Simulation summary

- LiCo2GaO4 (space group C2/m), at 4 GPa: GGA-PBE atomic volume 9.6 Å3/atom
- Be2K2AsSb (space group P-6m2, hexagonal): PBE+D3(BJ) directional harmonic mean hole mass ⟨1/m_h*⟩⁻¹ 0.314 m_e
- Ni-Pd-Sn compound NiPdSn8 (space group C222, orthorhombic): GGA-PBEsol theoretical band-gap energy 0.00 eV
- rubidium strontium arsenide (Rb5Sr2As3) (space group I4/mmm, tetragonal): MACE-MPA-0 (machine-learned potential) elastic stiffness constant C44 8.41 GPa, Poisson's ratio (Voigt–Reuss–Hill average) 0.259, longitudinal wave speed c_L in a polycrystal 2.941 km s⁻¹, transverse wave speed c_T in a polycrystalline solid 1.677 km s⁻¹, Debye temperature Θ_D from the average sound velocity 163.0 K
- HfSiC2 (space group P3m1, trigonal), cell parameters taken from GeSiC2: SCAN average DOS within approximately ±0.4 eV of the Fermi level 0.345 states/eV per atom
- cubic GeTe: GGA-PBEsol G_VRH 46.37 GPa, aggregate Young's modulus Y (VRH) 109.2 GPa, elastic stiffness constant C11 175.7 GPa, elastic stiffness constant C12 -3.14 GPa, elastic stiffness constant C44 28.91 GPa; vs experiment: GeTe (R3m): shear modulus 20 GPa (resonant ultrasound spectroscopy at room temperature); GeTe (rhombohedral, R3m): Young's modulus 58.5 GPa (ceramic, 300 K, derived from ultrasonic sound velocities)
- Ta4GeC3 (space group P-43m, cubic): GGA-PBEsol average DOS within approximately ±0.2 eV of the Fermi level 0.371 states/eV per atom
- Pt3NiGe2Si2 (space group Pm, monoclinic): MACE-MPA-0 (machine-learned potential) formation energy from the elements -0.54 eV atom⁻¹
- yttrium tantalum oxide (YTaO4) (space group P-4m2, tetragonal), at 2.5 GPa: GGA-PBEsol unit-cell parameter a 3.536 Å, c-axis lattice parameter 5.304 Å, ρ 8.359 g/cc, average nearest-neighbour interatomic distance 2.089 Å, shortest center-to-vertex distance in the O coordination polyhedron 2.014 Å, distance from O to its farthest first-shell neighbor 2.539 Å; vs experiment: YTaO4 (phase not stated) at ambient pressure: density 7.5 g/cm³ (Nb-activated phosphor)
- niobium vanadium molybdenum oxide (NbV2MoO6) (space group R3, rhombohedral): r²SCAN net magnetization 0.30 μ_B/atom
- ReNbS2Se2 (space group P-6m2, hexagonal), (0001)-plane biaxial strain: +3%, cell clamped out of plane: optB88-vdW average DOS within approximately ±0.2 eV of the Fermi level 0.752 states/eV per atom, elastic strain energy 24.76 meV atom⁻¹, mean in-plane stress (negative in compression) 6.144 GPa
- hcp Ru (space group P63/mmc), at 4 GPa: GGA-PBEsol average DOS within approximately ±0.2 eV of the Fermi level 0.778 states/eV per atom, G_VRH 229.0 GPa, aggregate Young's modulus Y (VRH) 569.5 GPa, elastic stiffness constant C11 666.1 GPa, elastic stiffness constant C12 214.6 GPa, elastic stiffness constant C13 204.4 GPa; vs experiment: Ru (P63/mmc) at ambient pressure: shear modulus 172 GPa, Young's modulus 411.88 GPa, C12 188 GPa; Ru (hcp, P63/mmc) at ambient pressure: C11 562.6 GPa (single crystal, 298 K); Ru (hexagonal, P63/mmc) at ambient pressure: C13 167.4 GPa (single crystal, 293 K, ultrasonic)
- rhombohedral Sb (space group R-3m, rhombohedral), -2% isotropic strain within the (0001) plane: LDA wavenumber of the lowest-lying optical phonon at the Brillouin zone centre (negative if imaginary) 114.2 cm⁻¹
- SnSiGe2 (space group Cm, monoclinic), Cm-type order, 44% pairs of dissimilar atoms: GGA-PBEsol average DOS within approximately ±0.4 eV of the Fermi level 0.080 states/eV per atom
- half-Heusler NiTiSi: GGA-PBE wavenumber of the lowest-lying optical phonon at the Brillouin zone centre (negative if imaginary) 292.7 cm⁻¹
- GeBiSbTe4 (space group C2/m, monoclinic), -2% isotropic strain within the (001) plane: PET-OMat-S (machine-learned potential) atomic volume 30.9 Å3/atom
- indium gallium aluminum nitride (In2GaAlN4) (space group Pm, monoclinic), uniaxial strain ∥ [010]: +1%: r²SCAN theoretical E_g^dir 1.034 eV
- tungsten molybdenum carbide (W2MoC3) (space group P-6m2, hexagonal), uniaxial ε_[11-20] = +2%, ε_⊥ = 0: GGA-PBEsol average DOS within approximately ±0.2 eV of the Fermi level 0.179 states/eV per atom
- MoSeTe (space group P-6m2, hexagonal): GW (G₀W₀@PBE) theoretical band-gap energy 0.86 eV
- SrLaGaO4 (space group I4mm), +1.5% biaxial strain in the (110) plane: GGA-PBEsol unit-cell parameter a 3.847 Å, c-axis lattice parameter 12.68 Å, ρ 6.379 g/cc, average nearest-neighbour interatomic distance 2.124 Å, shortest center-to-vertex distance in the O coordination polyhedron 1.931 Å, distance from O to its farthest first-shell neighbor 2.432 Å; vs experiment: unstrained SrLaGaO4 (K2NiF4 type, I4/mmm): density 6.388 g/cm³
- strontium hafnium ruthenium oxide (Sr2HfRuO6) (space group I4/m, tetragonal): MACE-MPA-0 (machine-learned potential) wavenumber of the lowest-lying optical phonon at the Brillouin zone centre (negative if imaginary) -36.13 cm⁻¹
- scandium cobalt oxide (ScCoO3) (space group P63/mmc, hexagonal), at 3 GPa: PW91 (remark: doubtful: it includes the strain energy of another functional's geometry) enthalpy relative to the P4mm phase -318.4 meV atom⁻¹
- ZnIn2O4 (space group Pnma), +1.2% uniaxial strain along [100]: MACE-MPA-0 (machine-learned potential) atomic volume 13.6 Å3/atom
- CsGeClI2 (space group P4/mmm, tetragonal): GGA-PBEsol wavenumber of the lowest-lying optical phonon at the Brillouin zone centre (negative if imaginary) -133.0 cm⁻¹